CsPbClBr2 [P4/mmm] by PBE+D3 => V/N 40 Å3/atom
2H-WSe2 [P63/mmc], -2.4% uniaxial strain along [0001] by GFN1-xTB (tight binding) => V/N 18 Å3/atom [expt.: unstrained WSe2 (P63/mmc): volume = 20.15 Å³/atom (diffraction)]
Ti3NiSi4 [Pmm2], at 4 GPa by PET-MAD-S 1.6 (machine-learned potential) => V/N 14 Å3/atom
ZrMoCN [P3m1] by r2SCAN => V/N 12 Å3/atom
InGaPAs [Pmm2], +2.4% uniaxial strain along [010] by SevenNet-l3i5+D3(BJ) (machine-learned potential) => V/N 24 Å3/atom
Ba3BPO3 [P6_3/mmc], +2% biaxial strain in the (0001) plane by PET-MAD-S 1.6+D3(BJ) (machine-learned potential) => V/N 22 Å3/atom [expt.: unstrained Ba3BPO3 (P63/mmc): volume = 22.13 Å³/atom (diffraction)]
wurtzite MgO [P63mc] by PBEsol => V/N 12 Å3/atom [expt.: MgO (Fm-3m): volume = 9.35 Å³/atom (300 K, diffraction)]
Lu6ZnSnC2 [P4/mmm] by PBEsol => V/N 21 Å3/atom
Cs2TeI6 [Fm-3m] by PBEsol => V/N 43 Å3/atom
ScBa2Cu3O7 [Pmmm], at 2 GPa by r2SCAN => V/N 13 Å3/atom
AgF2 [Fm-3m] by LDA => V/N 12 Å3/atom [expt.: AgF2 (Pbca): volume = 13.80 Å³/atom (diffraction)]
MnFeCoSi [I-4] by PBE => V/N 12 Å3/atom
fluorite-type nickel disilicide by GFN1-xTB (tight binding) => V/N 15 Å3/atom [expt.: volume = 13.17 Å³/atom (diffraction)]
zincblende SiGe [F-43m], at 4 GPa by CHGNet 0.3.0+D3(BJ) (machine-learned potential) => V/N 20 Å3/atom
KHgAs [P6_3mc] by PET-OMat-S (machine-learned potential) => V/N 35 Å3/atom [expt.: KHgAs (P63/mmc): volume = 29.24 Å³/atom (diffraction)]
wurtzite mercuric sulfide by rev-vdW-DF2 => V/N 26 Å3/atom [expt.: HgS (F-43m): volume = 25.05 Å³/atom (diffraction)]
AlGaP2 [P-4m2], -3% biaxial strain in the (001) plane by PET-OMat-S (machine-learned potential) => V/N 20 Å3/atom
GaAlS3 [R-3] by PBE => V/N 18 Å3/atom
cadmium(II) telluride, -0.5% uniaxial strain along [111] by PET-OMAD-S+D3(BJ) (machine-learned potential) => V/N 33 Å3/atom [expt.: unstrained CdTe (F-43m): volume = 34.01 Å³/atom (diffraction)]
MnCoAlSi [F-43m], +1.5% uniaxial strain along [111] by PET-OMat-S (machine-learned potential) => V/N 11 Å3/atom
SrTiNi2As2 [R3m] by PBEsol => V/N 18 Å3/atom
In2GaN2Sb [P3m1] by LDA => V/N 18 Å3/atom
Ga3PAs2 [P3m1] by PBEsol => V/N 22 Å3/atom
α-quartz SiO2 [P3221], -0.8% biaxial strain in the (0001) plane by PET-OMat-S+D3(BJ) (machine-learned potential) => V/N 12 Å3/atom [expt.: unstrained SiO2 (P3221): volume = 12.56 Å³/atom (diffraction)]
LaThW2B8 [Amm2], +1.5% biaxial strain in the (001) plane by PBEsol => V/N 11 Å3/atom
carborundum [P3m1], +1.5% biaxial strain in the (0001) plane by PBE => V/N 11 Å3/atom [expt.: unstrained SiC (24-layer polytype, R3m): volume = 10.37 Å³/atom (diffraction)]
BaTiSi3O9 [P-6c2], -1% biaxial strain in the (10-10) plane by PBEsol => V/N 13 Å3/atom [expt.: unstrained BaTiSi3O9 (P-6c2): volume = 13.31 Å³/atom (diffraction)]
InGa3O6 [Cm], +3% biaxial strain in the (010) plane by MACE-MPA-0 (machine-learned potential) => V/N 12 Å3/atom
BiInGa2O6 [R-3], R-3 order with 0% unlike pairs by SevenNet-l3i5 (machine-learned potential) => V/N 13 Å3/atom
WMo2S4Se2 [P3m1], +2.25% uniaxial strain along [1-100] by rev-vdW-DF2 => V/N 19 Å3/atom
InAlAsP [P3m1] by MACE-MPA-0 (machine-learned potential) => V/N 25 Å3/atom
GaIn2AsSb2 [P3m1] by MACE-MPA-0 (machine-learned potential) => V/N 32 Å3/atom